DFT results

PET-OMat-S (machine-learned potential) run on CuNi (space group #221) (remark: without LO-TO splitting) finished: ω_max(Γ) = 265 1/cm
DFT-HSE06 run on Be3Hg2Te6Zn (space group #156) finished: ΔE_f = -0.35 eV atom⁻¹
RS-DDH run on LiSc2BiO6 (space group R3) finished: computed energy band gap = 3.98 eV
PET-OMat-S (machine-learned potential) run on CdFeRhSc (space group #216) finished: Voigt–Reuss–Hill shear modulus = 23.20 GPa, Hill Young's modulus E_H = 65.31 GPa, C11 = 123.4 GPa, C12 = 114.7 GPa, C44 = 58.11 GPa, Poisson's ratio (Hill) = 0.407
DFT-r2SCAN run on BaCoCu2O4 (space group #123) finished: ΔE_f = -1.38 eV atom⁻¹
DFT (LDA) run on BrClPb2Te (space group #12) finished: Γ-point frequency of the computational cell's topmost phonon branch = 166.9 1/cm
PET-OMat-S (machine-learned potential) run on γ-N3Nb4 finished: average volume per atom = 12.2 Å3/atom
DFT-PBEsol run on beta-Li3N finished: average volume per atom = 8.4 Å3/atom [experiment: Li3N (P6/mmm): volume 11.36 Å³/atom (diffraction)]
HSE12s run on Mg2Zn2S3Se (space group P3m1), +1% uniaxial strain along [11-20] finished: computed smallest direct gap = 3.041 eV, energy relative to the unstrained structure = 0.479 meV per atom, axial stress under uniaxial loading (tensile positive) = 0.692 GPa
DFT-HSE06 run on BaSrCd4In2Ga2 (space group Amm2) finished: Debye temperature from elastic constants = 216.0 K
TPSSh run on ordered Mg0.5Zn0.5O (space group #186) finished: computed energy band gap = 2.67 eV [experiment: Mg0.5Zn0.5O (alloy): band gap 4.5 eV (film)]
LDA (VWN) run on Cu2ZnI4 (space group P-42m) finished: directionally averaged hole effective mass (harmonic mean) = 0.541 m_0
DFT-HSE06 run on Rh2SnTi (space group #69) finished: computed energy band gap = 0.00 eV
PET-OMat-S (machine-learned potential) run on CdMg2S2Se (space group #36) finished: ΔE_f = -1.13 eV atom⁻¹
DFT-r2SCAN run on Be2Si (space group Fm-3m) finished: ΔE_f = 0.25 eV atom⁻¹
PET-MAD-S 1.6 (machine-learned potential) run on CuO (space group P42/mmc), +4.5% biaxial strain in the (100) plane, other dimensions held (remark: without LO-TO splitting) finished: ω_max(Γ) = 450 1/cm [experiment: unstrained CuO (monoclinic (tenorite), C2/c): highest zone-centre phonon 625 cm⁻¹ (powder, 300 K, Raman spectroscopy)]
revTPSS run on Al3Ge2Mg3Zn (space group #189) finished: ΔE_f = -0.14 eV atom⁻¹
DFT-HSE06 run on Zn3Al (space group Pm-3m) finished: ΔE_f = 0.05 eV atom⁻¹
SOGGA run on CuAgZnSiTe4 (space group I-4) finished: ΔE_f = -0.08 eV atom⁻¹
DFT-PBEsol run on ordered Mg0.75Hg0.25S (space group #215) finished: Voigt–Reuss–Hill shear modulus = 17.43 GPa, Hill Young's modulus E_H = 47.56 GPa, C11 = 71.26 GPa, C12 = 52.29 GPa, C44 = 26.16 GPa
PET-OMat-S (machine-learned potential) run on InMg2Ni3 (space group #166) finished: average volume per atom = 15.4 Å3/atom
DFT-PBEsol run on MoPt (space group P4/nmm) finished: ρλ figure of merit for basal-plane transport = 6.606 10⁻¹⁶ Ω m², ρλ figure of merit for c-axis transport = 15.74 10⁻¹⁶ Ω m²
DFT-PBEsol run on ordered In0.5Ga0.25Al0.25As0.75P0.25 (space group #8), +2% (001) biaxial strain, out-of-plane dimension fixed finished: energy relative to the unstrained structure = 9.006 meV per atom, average of the two in-plane principal stresses (tension taken as positive) = 2.803 GPa
r2SCAN+D3(BJ) run on ordered PtS0.75Se1.25 (space group #156), +3% (0001) biaxial strain, out-of-plane dimension fixed finished: energy relative to the unstrained structure = 26.48 meV per atom, average of the two in-plane principal stresses (tension taken as positive) = 6.638 GPa